Calculated properties

As measured, unstrained Sr2TiO4 (K2MgF4-type layered perovskite, I4/mmm) has a band gap of 3.46 eV (powder, diffuse reflectance spectroscopy).
Q: What does LDA give for Ruddlesden-Popper Sr2TiO4 (I4/mmm) (+0.75% biaxial strain in the (100) plane)?
A: The calculated bandgap is 1.96 eV.

Task: estimate the HSE result for Ge<sub>3</sub>TiO<sub>8</sub> (P2/m, No. 10).
Answer: calculated bandgap 3.10 eV

Task: estimate the GGA-PBEsol result for a sheet of GaTe.
Answer: calculated bandgap 1.47 eV

In the lab, unstrained SnSe2 (P-3m1) shows a band gap of 1.02 eV.
Task: estimate the HSE06@PBE result for CdI2-type SnSe<sub>2</sub> (-1% biaxial strain in the (0001) plane).
Answer: calculated bandgap 0.99 eV

Q: What does WC give for FeCrSiGe (P2<sub>1</sub>, No. 4) (+1% biaxial strain in the (100) plane)?
A: The calculated bandgap is 0.00 eV.

As measured, unstrained LaAlO3 (perovskite, R-3c) has a band gap of 5.6 eV.
Q: What does GGA-PBEsol give for rhombohedral perovskite LaAlO<sub>3</sub> (+3% biaxial strain in the (11-20) plane, other dimensions held)?
A: The calculated bandgap is 3.45 eV.

Experimentally, Ga0.75Al0.25N (alloy) has an optical gap of 4.2 eV (film, nanostructure, 10 K, approximate absorption edge, waveguide layer in GaN quantum dot heterostructure, photoluminescence excitation).
Task: estimate the LDA result for ordered Ga<sub>0.75</sub>Al<sub>0.25</sub>N (P3m1, No. 156).
Answer: calculated bandgap 2.52 eV

Q: What does WC give for In<sub>4</sub>SbBi<sub>3</sub> (Pmma, No. 51) (+6.75% shear strain between [100] and [001])?
A: The calculated bandgap is 0.00 eV.

Task: estimate the revPBE result for TaWMoP<sub>3</sub> (P3m1, No. 156).
Answer: calculated bandgap 0.00 eV

Task: estimate the HSE06@PBE result for nitratine (NaNO<sub>3</sub>) (R-3c, No. 167) (-0.75% biaxial strain in the (0001) plane).
Answer: calculated bandgap 5.18 eV

Q: What does WC give for a 2D sheet of C (+1.6% biaxial strain in its plane)?
A: The calculated bandgap is 0.00 eV.

Q: What does HSE06@PBE give for ordered Hg<sub>0.25</sub>Cd<sub>0.75</sub>S<sub>0.5</sub>Se<sub>0.5</sub> (P3m1, No. 156)?
A: The calculated bandgap is 1.09 eV.

Task: estimate the GGA-PBE result for W<sub>2</sub>MoSi<sub>6</sub> (C222, No. 21) (+1% biaxial strain in the (100) plane).
Answer: calculated bandgap 0.00 eV

Task: estimate the HSE result for ordered YSc<sub>2.5</sub>Ga<sub>0.5</sub>N<sub>4</sub> (C222, No. 21).
Answer: calculated bandgap 1.37 eV

Q: What does HSE06@PBE give for ordered Cd<sub>0.8</sub>Hg<sub>0.2</sub>S<sub>0.4</sub>Te<sub>0.6</sub> (Cm, No. 8) (+1% biaxial strain in the (100) plane)?
A: The calculated bandgap is 0.77 eV.

Q: What does r²SCAN give for TiSiO<sub>4</sub> (R-3m, No. 166)?
A: The calculated bandgap is 3.67 eV.

Q: What does HSEsol give for K<sub>2</sub>CdSiSe<sub>4</sub> (I-4, No. 82) (+1.5% uniaxial strain along [110])?
A: The calculated bandgap is 2.81 eV.

Q: What does r2SCAN+D3(BJ)-ATM give for ordered Ta<sub>0.5</sub>Nb<sub>0.5</sub>SSe (P3m1, No. 156)?
A: The calculated bandgap is 0.00 eV.

Q: What does WC give for MnFe<sub>2</sub>Ga (I4/mmm, No. 139) (+0.75% biaxial strain in the (001) plane)?
A: The calculated bandgap is 0.00 eV.

Experiment gives AgInO2 (3-layer polytype, R-3m) a band gap of 2.05 eV (powder, diffuse reflectance).
Q: What does r²SCAN give for 2H delafossite AgInO<sub>2</sub>?
A: The calculated bandgap is 0.75 eV.

Experimentally, W0.5Mo0.5Se2 (monolayer, P63/mmc) has an optical gap of 1.57 eV (monolayer, 300 K, photoluminescence).
Q: What does GW (G0W0 from PBE) give for ordered W<sub>0.5</sub>Mo<sub>0.5</sub>Se<sub>2</sub> (P-6m2, No. 187) (+1.5% biaxial strain in the (0001) plane)?
A: The calculated bandgap is 1.16 eV.

Task: estimate the r²SCAN result for caesium silver indium chloride double perovskite (Fm3̄m, no. 225).
Answer: calculated bandgap 1.60 eV

Q: What does HSE06@PBE give for CdGe<sub>2</sub>I<sub>6</sub> (P-3m1, No. 164) (+1.5% shear strain between [11-20] and [1-100])?
A: The calculated bandgap is 2.47 eV.

Q: What does HSE06@PBE give for SiC<sub>7</sub> (P-43m, No. 215) (-1% biaxial strain in the (001) plane)?
A: The calculated bandgap is 3.61 eV.